titanium nitride fluoride (TiNF) (Pmmn)
functional: rev-vdW-DF2
net magnetic moment μ: 0.00 μ_B/atom

Tl3SbTe3 (P213)
functional: HSE06
calculated direct band gap: 1.22 eV

thorium orthosilicate (ThSiO4) (I41/a), (001) facet
functional: r²SCAN
ionisation energy: 6.81 eV

anatase-type zirconium oxide (I41/amd)
functional: GGA-PBEsol
cell volume per atom: 14.2 Å³ per atom
observed: ZrO2 (P21/c): volume 11.72 Å³/atom (diffraction)

tenorite (copper(II) oxide)
functional: r2SCAN+U
formation energy per atom: -0.80 eV atom⁻¹
observed: formation enthalpy -157.3 kJ/mol (tenorite, 298 K)

ScMoGaGe3(001) surface (C2)
functional: r²SCAN
surface formation energy: 1.27 J m-2

Sc3Ge2Te (Pmmn)
functional: r2SCAN+rVV10
cell volume per atom: 21.0 Å³ per atom

Hf2Ta4C5 (P3112)
functional: r²SCAN
B_0: 260 GPa

RbNaCa2I6 (C2/m)
functional: r2SCAN+rVV10
net magnetic moment μ: 0.00 μ_B/atom

Pb4PtIr3O14 (Pmna)
functional: r²SCAN
ρ: 11.11 g cm⁻³
decomposition energy (negative if stable): -4 meV atom⁻¹
energy of cohesion: 4.61 eV atom⁻¹
Fermi-level density of states: 0.30 per eV per atom

ordered Ge0.2Si0.8C (P21)
functional: r2SCAN+rVV10
ρ: 3.84 g cm⁻³
decomposition energy (negative if stable): 72 meV atom⁻¹
energy of cohesion: 6.37 eV atom⁻¹

HgAsO3I (R-3)
functional: r2SCAN+rVV10
formation energy per atom: -0.93 eV atom⁻¹

La7Al4B36 (I4/mmm)
functional: r²SCAN
cell volume per atom: 11.3 Å³ per atom

2H-WSeS (P63mc)
functional: r2SCAN+rVV10
cell volume per atom: 19.3 Å³ per atom

Cs2NiTe2S (P1)
functional: r2SCAN+rVV10
ρ: 4.96 g cm⁻³
decomposition energy (negative if stable): 91 meV atom⁻¹
energy of cohesion: 3.26 eV atom⁻¹

KBaHO (P4/nmm)
functional: r²SCAN
cell volume per atom: 21.5 Å³ per atom

FeTa2O6 (P42/mnm), (101) surface
functional: r2SCAN+rVV10
surface formation energy: 1.49 J m-2

Cd2O(O2) (P21/c)
functional: r²SCAN
B_0: 125 GPa

NaAg2AlF6 (P21/c)
functional: r2SCAN+rVV10
net magnetic moment μ: 0.00 μ_B/atom

MgMo6O12(21-31) surface (R-3)
functional: r²SCAN
remark: may be polar
surface formation energy: 1.58 J m-2

InSnO2(10-11) surface (R-3m)
functional: RPBE
surface formation energy: 0.34 J m-2

Ba6Mo5O20(AsO4) (P-1), (001) facet
functional: r²SCAN
energy of adsorption E_ad of H bound to an anion: -2.65 eV

Be2BPN4 (I-42m)
functional: r²SCAN
formation energy per atom: -1.14 eV atom⁻¹

triclinic iron(III) vanadate (P-1)
functional: r2SCAN+U+rVV10
maximum on-site magnetic moment: 3.98 μ_B
spontaneous magnetization: 0.00 T
E(lowest non-FM order) − E(FM): -11 meV per magnetic atom
observed: ordered moment 4.51 μB (for Fe, the largest of three sites, along the ellipse's major axis, at 2 K, by neutron diffraction)